SmTl3 (Pm-3m), (111) surface, 8.2 Å film by PBEsol → total magnetic moment per atom 1.52 Bohr magnetons per atom
Zr-Pd compound ZrPd₂ (I4/mmm, no. 139), neutral Cᵢ, 27-site supercell, μ_Zr at the Zr-rich limit by vdW-DF-C09 (remark: doubtful: it includes the strain energy of another functional's geometry) → E_form 1.00 eV
Na3TeH (Pm-3m) by r²SCAN → cell length a 4.722 Å [lab value: a = 4.763 Å (cubic antiperovskite, 300 K, synchrotron powder XRD)]
double perovskite CuO₆Sr₂W, (100) slab, film thickness 8.0 Å by r²SCAN → mean NN distance 1.974 Å, z_max − z_min of the slab's atomic positions 8.098 Å, shortest interatomic distance 1.756 Å
K2MnH6 (Fm-3m) by LDA (VWN) → electron band mass 2.72 m_e
Ag-Al compound Ag₃Al (C2/c, no. 15), Pd_Ag (next to 8 Ag and 4 Al), 1 of 24 replaced by HSE06 → density of electronic states g(E) within roughly 0.4 eV on either side of the Fermi level 0.257 states/eV per atom
CoPt3Se8 (R-3m), sheet, 2 layers by HISS → density of electronic states g(E) within roughly 0.2 eV on either side of the Fermi level 0.219 states/eV per atom
Hf4S4SeTe3 (P3m1) by r2SCAN+D3(BJ) → density of electronic states g(E) within roughly 0.4 eV on either side of the Fermi level 0.225 states/eV per atom
O₆Sr₂TeZn (C2/m, no. 12), Sb_Zn, 1 of 4 replaced by LMBJ → calculated energy gap between occupied and unoccupied states 0.000 eV
Ca-Pt-Sn compound CaPtSn (P6̄2m, no. 189), (101̄0) slab, film thickness 12.7 Å by r²SCAN → surface energy per unit area 0.99 J m-2
InAl2BN4 (P-42m), Ti substituting for In, 1 in 8 by LDA (remark: doubtful: the moment doesn't fit the electron count, so bands are partly filled on this k-mesh) → total spin magnetic moment of the cell 0.703 Bohr magnetons, maximum local spin moment 0.135 Bohr magnetons
ClCuI (P1̄, no. 2), (100) slab, film thickness 12.1 Å by r²SCAN → density of electronic states g(E) within roughly 0.2 eV on either side of the Fermi level 0.946 states/eV per atom